Simulation summary

cubic Se (selenium) (Pm3̄m) (+1.2% isotropic strain within the (001) plane) was studied in PBE+SOC, where its density of states within about 0.2 eV of the Fermi energy equals 0.545 states/eV per atom, its average v_F equals 14.21 10⁵ m/s and its half-trace of the in-plane stress tensor (compression negative) equals 1.622 GPa.
C54 titanium disilicide (+1% isotropic strain within the (001) plane) was studied in MACE-MPA-0 (machine-learned potential), where its E_strain equals 2.300 meV/atom and its half-trace of the in-plane stress tensor (compression negative) equals 2.621 GPa.
Within AM05+SOC, SnPb2S3 (I4/mmm) (-0.75% uniaxial strain along [001]) is found to have a V/N of 24.9 Å3/atom.
Within SevenNet-0 (machine-learned potential), Pb2BiTaO6 (R-3) (remark: without LO-TO splitting) is found to have a highest-frequency Γ mode without LO–TO splitting of 686 cm-1.
wurtzite magnesium oxide was studied in PBE, where its min. optical phonon freq. at Γ (imag. as negative) equals 186.8 cm-1 and its ⟨ε_∞⟩ equals 2.982. As measured, MgO (Fm-3m) has an electronic permittivity of 2.95 (square of refractive index).
Within PBE+U, cuprite copper(I) oxide (-1.5% [111] uniaxial strain) is found to have an E_strain of 0.122 meV/atom and a longitudinal stress in uniaxial tension (+) or compression (−) of -0.184 GPa.
NiAs-type beryllium telluride was studied in PBE, where its calculated VBM–CBM gap equals 0.00 eV. Experiment gives BeTe (zinc blende, F-43m) a band gap of 2.8 eV (300 K, indirect, optical reflection).
HgCdSeTe (P4/mmm) was studied in LDA, where its V/N equals 24.5 Å3/atom.
Within SevenNet-l3i5 (machine-learned potential), MgSn2O3 (P21/m) is found to have a heat of formation of -1.62 eV/atom.
rhombohedral Sn₂Pd₃Ge (R3̄m) was studied in PBE, where its calculated VBM–CBM gap equals 0.00 eV.
trigonal Cd₂Zn₂SeSTe₂ (P3m1) (lattice fixed to that of Hg₂Zn₂SeSTe₂) was studied in optB88-vdW+U, where its conduction-band effective mass equals 0.08 mₑ.
monoclinic LuScTa₂O₈ (C2) was studied in PBE, where its m_h* (harmonic average over directions) equals 2.095 mₑ, its Hill shear modulus equals 63.67 GPa and its Hill-averaged Young's modulus equals 168.3 GPa.
tetragonal SnSiC₂ (P4̄m2) was studied in LDA, where its V/N equals 12.4 Å3/atom.
Within PBEsol, Ru2IrNi (P2/m) (at 5 GPa) is found to have a density of states within about 0.2 eV of the Fermi energy of 1.189 states/eV per atom and an average v_F of 3.952 10⁵ m/s.
orthorhombic RuCoPdNi (Pmmm) was studied in PET-OMat-S (machine-learned potential), where its min. optical phonon freq. at Γ (imag. as negative) equals 120.5 cm-1.
Within GFN1-xTB (tight binding), cubic Ru (ruthenium) (Fm3̄m) is found to have a V/N of 14.0 Å3/atom. As measured, Ru (P63/mmc) has a volume of 13.57 Å³/atom (diffraction).
3R-copper indium oxide (-3% [0001] uniaxial strain) was studied in HSE06, where its calculated VBM–CBM gap equals 1.68 eV.
Within PBEsol, rhombohedral BTO (R3m) is found to have a static dielectric constant ε_0 of 49.2. When it is measured, the static permittivity is 500 (trigonal perovskite, 173 to 203 K, approximate, below 100 MHz).
Cd4S3Se (Pm) was studied in PBEsol, where its min. optical phonon freq. at Γ (imag. as negative) equals 37.73 cm-1.
rhombohedral InSc₂AlO₆ (R3) was studied in PBE, where its conduction-band effective mass equals 0.49 mₑ.
Within PBEsol, NbC (P3m1) is found to have a V/N of 13.7 Å3/atom. Experimentally, NbC (Fm-3m) has a volume of 11.16 Å³/atom (diffraction).
Ni2MnIn (Fm-3m) (-2.4% biaxial strain in the (001) plane) was studied in optB86b-vdW, where its density of states within about 0.2 eV of the Fermi energy equals 0.722 states/eV per atom, its average v_F equals 4.240 10⁵ m/s, its spin polarisation near the Fermi level equals -36.73 % and its largest single-site spin moment (m_max) equals 3.503 μ_B. In the lab, unstrained Ni2MnIn (Fm-3m) shows an ordered moment of 3.7 μB (for Mn, 15 K, XMCD).
Within vdW-DF, α-Zr (P63/mmc) is found to have a V/N of 24.1 Å3/atom. In the lab, it shows a volume of 23.28 Å³/atom (diffraction).
TiTaRu2 (Fm-3m) was studied in PET-OMAD-S (machine-learned potential), where its longitudinal sound speed in the polycrystalline material equals 5.261 km s⁻¹, its shear sound speed (polycrystalline) equals 2.522 km s⁻¹ and its θ_D from elastic constants equals 343.5 K.